{"formula": "Cu3K3S7Th2", "sg": "Cmcm", "case": "at the r2SCAN geometry", "xc": "G0W0@r²SCAN, plus r²SCAN's shift by spin-orbit coupling", "theoretical energy band gap [eV]": 2.66, "observed": "optical gap 2.49 eV (at an unstated temperature, by optical spectroscopy)"}
{"formula": "O6ScY3", "sg": "R-3", "case": "Sc on the Y site (ScY), at the chemical potential limit most favorable to the defect", "xc": "r²SCAN with HSE06 band edges", "remark": "further charges may be stable", "E_f(q = +2, EF = E_VBM) [eV]": -0.70, "E_f(q = +1, EF = E_VBM) [eV]": -0.38, "E_f(q = 0, EF = E_VBM) [eV]": 0.32}
{"formula": "MoNbO6Sn", "sg": "P4_2nm", "xc": "r²SCAN + spin-orbit coupling", "magnetic anisotropy constant K [MJ/m³]": -0.78, "E_MCA [meV per magnetic atom]": -0.53}
{"formula": "Ru(0001) on BaO-ended BaTiO3(001) (cubic perovskite structure)", "xc": "r²SCAN+rVV10", "interfacial separation [Å]": 3.26}
{"formula": "Zn(0001) bonded to C40-type NbSi2(11−21)", "xc": "r²SCAN+rVV10", "work of adhesion (lesser of the work of separation and twice the metal surface energy) [J/m^2]": 1.48}
{"formula": "Ti2TaMo", "sg": "F-43m", "xc": "r2SCAN", "A^U": 0.28}
{"formula": "Bi10Mo3O24", "sg": "C2", "case": "electrons", "xc": "r²SCAN + spin-orbit coupling", "remark": "The electrons are so heavy that they may hop rather than move in bands, which the calculation assumes", "highest power factor normalised by the relaxation time at 900 K [×10¹⁰ W/(m K² s)]": 6.8}
{"formula": "AuCu2PtTi2Zn2", "sg": "P-4m2", "case": "recoil-free γ-ray resonance absorption by gold-197", "xc": "r2SCAN", "Au Mössbauer ΔEQ [mm/s]": -0.08, "zz component of the Au electric-field-gradient tensor in its principal axis system [×10²¹ V/m²]": -0.71, "electric field gradient asymmetry η at the gold nucleus": 0.00}
{"formula": "Heusler Fe2SnTi", "xc": "r²SCAN + spin-orbit coupling", "orbital magnetic moment of iron with spins along c [μB]": 0.059, "orbital moment of Fe for a-axis magnetisation [μB]": 0.058}
{"formula": "NiPt2Au", "sg": "P4/mmm", "xc": "r2SCAN", "zz component of the Au electric-field-gradient tensor in its principal axis system [×10²¹ V/m²]": 0.05, "electric field gradient asymmetry η at the gold nucleus": 0.00, "absolute value of the nuclear quadrupole coupling constant of gold [MHz]": 0.611, "highest pure quadrupole resonance frequency of gold [MHz]": 0.305}
{"formula": "junction between InAlN (In fraction 0.125) and InAlN (In fraction 0.3125), pseudomorphic on Mg0.0625Zn0.9375O(0001)", "xc": "HSE06 + spin-orbit coupling", "remark": "this method failed a lab check: barrier for holes", "valence band offset (first layer relative to the second layer) [eV]": -0.118}
{"formula": "BaHNa", "sg": "P4/nmm", "xc": "r²SCAN+rVV10", "partial DOS of Ba 5d states at EF per eV and Ba atom": 0.37, "partial DOS of H 1s states at EF per eV and H atom": 0.014}
{"formula": "palmierite-type Ba3O8V2", "case": "at the r2SCAN geometry", "xc": "G0W0@HSE06", "theoretical smallest valence-to-conduction band separation at the same k-point [eV]": 6.43, "observed": "band gap 3.8 eV (powder, diffuse reflectance)"}
{"formula": "AuCsH6Si", "sg": "P1", "case": "recoil-free γ-ray resonance absorption by gold-197", "xc": "r2SCAN", "Au Mössbauer ΔEQ [mm/s]": -10.64, "zz component of the Au electric-field-gradient tensor in its principal axis system [×10²¹ V/m²]": -100, "electric field gradient asymmetry η at the gold nucleus": 0.03}
{"formula": "NaO4V2", "sg": "C2/c", "xc": "r²SCAN+U shifted to the HSE06 gap", "direct contribution to the absorption coefficient at 589 nm [per μm]": 22}
{"formula": "C7H19Cl2IrOP2", "sg": "Pc", "xc": "r²SCAN+rVV10", "absolute value of the nuclear quadrupole coupling constant of oxygen [MHz]": 0.261, "highest pure quadrupole resonance frequency of oxygen [MHz]": 0.074}
{"formula": "TaW", "sg": "Cm", "xc": "r2SCAN", "energy of the lowest plasmon mode [eV]": 22.76, "width of the hyperbolic frequency range [eV]": 0.00}
{"formula": "melt-quenched amorphous O-Te (33.3 at.% Te, balance O)", "case": "C in an interstitial position (C_i)", "xc": "HSE06", "remark": "this method failed its lab check; a learned potential made the glass; the carrier often lies away from the defect", "standard deviation of the (+4/+3) charge transition level above the VBM across sites [eV]": 0.51, "standard deviation of the (+2/+1) charge transition level above the VBM across sites [eV]": 0.41}
{"formula": "CaGaPd2", "sg": "R-3m", "xc": "r2SCAN", "visible light transmission (VLT) through a 10 nm film [%]": 42}
{"formula": "51R-SiC", "sg": "R3m", "case": "electrons", "xc": "r²SCAN + spin-orbit coupling", "highest power factor normalised by the relaxation time at 300 K [×10¹⁰ W/(m K² s)]": 7.8, "highest power factor normalised by the relaxation time at 600 K [×10¹⁰ W/(m K² s)]": 28, "highest power factor normalised by the relaxation time at 900 K [×10¹⁰ W/(m K² s)]": 55}
{"formula": "BFSe", "sg": "R3m", "xc": "r²SCAN+rVV10", "one-dimensional rms displacement of B atoms at 298 K [Å]": 0.113, "one-dimensional rms displacement of Se atoms at 298 K [Å]": 0.110, "one-dimensional rms displacement of F atoms at 298 K [Å]": 0.156}
{"formula": "FeHf4P", "sg": "P4/mcc", "xc": "r2SCAN", "Curie temperature [K]": 323, "magnetic transition temperature (MFA) [K]": 536, "Curie–Weiss temperature [K]": 536, "energy span of the magnon dispersion [meV]": 299}
{"formula": "CoGa6Sr2", "sg": "C2/m", "xc": "r2SCAN", "magnetic moment [Bohr magnetons per atom]": 0.00}
{"formula": "CMnPtTi2", "sg": "P4/mmm", "xc": "r2SCAN", "zz component of the Pt electric-field-gradient tensor in its principal axis system [×10²¹ V/m²]": 1.59, "electric field gradient asymmetry η at the platinum nucleus": 0.00}
{"formula": "SrCaMnTiO6", "sg": "P4mm", "xc": "r2SCAN", "Néel temperature TN [K]": 71, "magnetic transition temperature (MFA) [K]": 189, "Curie–Weiss temperature [K]": -250, "energy span of the magnon dispersion [meV]": 32, "highest magnon speed [km/s]": 13, "spin-wave velocity along the slowest direction [km/s]": 1.1}
{"formula": "Ga2Pd5Pt", "sg": "Pbam", "xc": "r2SCAN", "zz component of the Pt electric-field-gradient tensor in its principal axis system [×10²¹ V/m²]": -11.8, "electric field gradient asymmetry η at the platinum nucleus": 0.15}
{"formula": "Lu6WO12", "sg": "R-3", "case": "W on Lu's site", "xc": "HSE06", "remark": "further charges may be stable", "double donor level (2+/+) above Ev [eV]": 3.22, "double donor level (2+/+) below Ec [eV]": 1.10}
{"formula": "Pd2In2O7", "sg": "Fd-3m", "case": "holes", "xc": "HSE06 + spin-orbit coupling", "highest power factor normalised by the relaxation time at 300 K [×10¹⁰ W/(m K² s)]": 18, "highest power factor normalised by the relaxation time at 600 K [×10¹⁰ W/(m K² s)]": 37, "highest power factor normalised by the relaxation time at 900 K [×10¹⁰ W/(m K² s)]": 44}
{"formula": "BFeNO", "sg": "Pmc2_1", "xc": "r2SCAN", "zz component of the O electric-field-gradient tensor in its principal axis system [×10²¹ V/m²]": -9.48, "electric field gradient asymmetry η at the oxygen nucleus": 0.66, "absolute value of the nuclear quadrupole coupling constant of oxygen [MHz]": 5.87, "highest pure quadrupole resonance frequency of oxygen [MHz]": 1.64, "zz component of the N electric-field-gradient tensor in its principal axis system [×10²¹ V/m²]": -1.19, "electric field gradient asymmetry η at the nitrogen nucleus": 0.17}
{"formula": "B4CrV", "sg": "P6/mmm", "xc": "r²SCAN + spin-orbit coupling", "magnetic anisotropy constant K [MJ/m³]": -0.20, "E_MCA [meV per magnetic atom]": -0.057}
{"formula": "HgI2Sr", "sg": "R-3m", "xc": "r²SCAN+rVV10", "absolute value of the nuclear quadrupole coupling constant of mercury [MHz]": 10.2, "highest pure quadrupole resonance frequency of mercury [MHz]": 5.12}
{"formula": "ClCu3S3Te", "sg": "R3m", "xc": "r2SCAN", "one-dimensional rms displacement of Cu atoms at 0 K [Å]": 0.058, "one-dimensional rms displacement of Te atoms at 0 K [Å]": 0.042, "one-dimensional rms displacement of S atoms at 0 K [Å]": 0.053, "one-dimensional rms displacement of Cl atoms at 0 K [Å]": 0.058}